Hf2TiPtN in P4/mmm | DFT (r2SCAN) | reflectance (450 nm): 48 % | reflectance (550 nm): 46 % | reflectance (633 nm): 51 % | reflectance (650 nm): 52 %
KCeHg2Br8 in P-1 | r2SCAN+rVV10 | mean Bader charge (K): 0.86 e | mean Bader charge (Ce): 1.97 e | mean Bader charge (Hg): 0.72 e | mean Bader charge (Br): -0.53 e
Ca8N in Fm-3m | DFT (r2SCAN) | density: 1.73 g/cm³
CuAlS2 in P-4m2 | hybrid DFT (HSE06) | calculated least direct gap: 2.76 eV | calculated band gap with spin-orbit coupling: 2.73 eV; vs experiment: CuAlS2 (I-42d): band gap 3.55 eV (as the free exciton's energy, at 10 or 77 K, by photoluminescence, on a single crystal); CuAlS2 (chalcopyrite, I-42d): band gap 3.49 eV (direct)
LiTlHgF6 in P-31c | DFT (r2SCAN) | nearest neighbours (Li–F): 2.03 Å | nearest neighbours (Tl–F): 2.17 Å | nearest neighbours (Hg–F): 2.31 Å
SrCaBiSbO6 in P222 | DFT (r2SCAN) | energy above hull: 69 meV/atom | cohesive energy: 4.78 eV/atom | density: 6.39 g/cm³ | formation energy with spin-orbit coupling: -2.145 eV/atom
GaAlS3 in Cc | r2SCAN shifted to the HSE06 gap | refractive index at long wavelengths: 2.24 | electronic permittivity: 5.02 | refractive index at 589 nm: 2.33 | birefringence at long wavelengths: 0.028 | birefringence at 589 nm: 0.029 | Abbe number: 19
LiAcOI2 in P4/nmm | r2SCAN+rVV10 | mean Bader charge (Li): 0.91 e | mean Bader charge (Ac): 2.19 e | mean Bader charge (O): -1.45 e | mean Bader charge (I): -0.82 e
Cs2Sr2PuO6 in C2/m | r2SCAN+U | formation energy: -2.63 eV per atom
ZrNi4Zn3 in Pmma | DFT (r2SCAN) | mean Bader charge (Zr): 1.52 e | mean Bader charge (Ni): -0.47 e | mean Bader charge (Zn): 0.13 e
La3Ni4 in Immm | DFT (r2SCAN) | reflectance (450 nm): 56 % | reflectance (550 nm): 60 % | reflectance (633 nm): 61 % | reflectance (650 nm): 62 %
Tl3CeSe3 in P21/m | r2SCAN+rVV10 | electrons per atom (filled shells, Se 4p): 4.5 | band centre from the valence band top (filled shells, Se 4p): -2.77 eV
CePuO5 in C2/c | r2SCAN+U | electrons per atom (filled shells, Ce 5d): 1.3 | band centre from the valence band top (filled shells, Ce 5d): -3.16 eV | electrons per atom (filled shells, Ce 4f): 0.8 | band centre from the valence band top (filled shells, Ce 4f): -1.82 eV | electrons per atom (filled shells, Pu 6d): 1.5 | band centre from the valence band top (filled shells, Pu 6d): -3.77 eV
Pt3AlB in R-3c | DFT (r2SCAN) | quadrupole coupling size (B): 1.18 MHz | highest NQR line (B): 0.588 MHz
Li3Nb2VO6 in C2/m | hybrid DFT (HSE06) | calculated least direct gap: 1.26 eV
SrCuZnGa2 in I-4m2 | DFT (r2SCAN) | shear modulus: 29.5 GPa | Young's modulus: 76.8 GPa | Poisson ratio: 0.30 | density: 6.05 g/cm³ | hydrostatic bulk modulus: 64.6 GPa | universal anisotropy index: 0.45
garnet-type Cd3Sc2Ge3O12 | r2SCAN shifted to the HSE06 gap | refractive index at long wavelengths: 1.92 | electronic permittivity: 3.69 | refractive index at 589 nm: 1.96 | Abbe number: 37 | onset of direct absorption at 1 per μm: 4.74 eV | calculated onset above band gap: 0.55 eV; vs experiment: refractive index 1.974 (at 589 nm)
SnGeSe3 in P21/c | r2SCAN+rVV10 | nearest neighbours (Ge–Se): 2.34 Å | nearest neighbours (Sn–Se): 2.78 Å
MgRhPtGa in F-43m | DFT (r2SCAN) | electrons per atom (filled shells, Ga 4p): 2.5 | band centre from the Fermi level (filled shells, Ga 4p): -4.52 eV
Pd4PtAu in P4/mmm | DFT (r2SCAN) | site moments (Pt): 0.46 μB
HfZrGa2 in Amm2 | DFT (r2SCAN) | field gradient Vzz (Hf): -5.15 ×10²¹ V/m² | field gradient's asymmetry (Hf): 0.93 | quadrupole coupling size (Hf): 420 MHz | highest NQR line (Hf): 81.5 MHz | field gradient Vzz (Zr): 1.89 ×10²¹ V/m² | field gradient's asymmetry (Zr): 0.61
Ba3BiAs in P21/c | r2SCAN+rVV10 | calculated least direct gap: 0.81 eV | calculated band gap with spin-orbit coupling: 0.71 eV
ZrMn4Al in F-43m | DFT (r2SCAN) | colour CIELAB (L*): 82 | colour CIELAB (a*): 1 | colour CIELAB (b*): 6 | colour CIELAB (C*): 6
Fe2(TeO3)3 in Pnma | r2SCAN+U | hole mass (along b): 2.4 m_e | hole mass (along c): 2.8 m_e | hole mass (along a): 4.9 m_e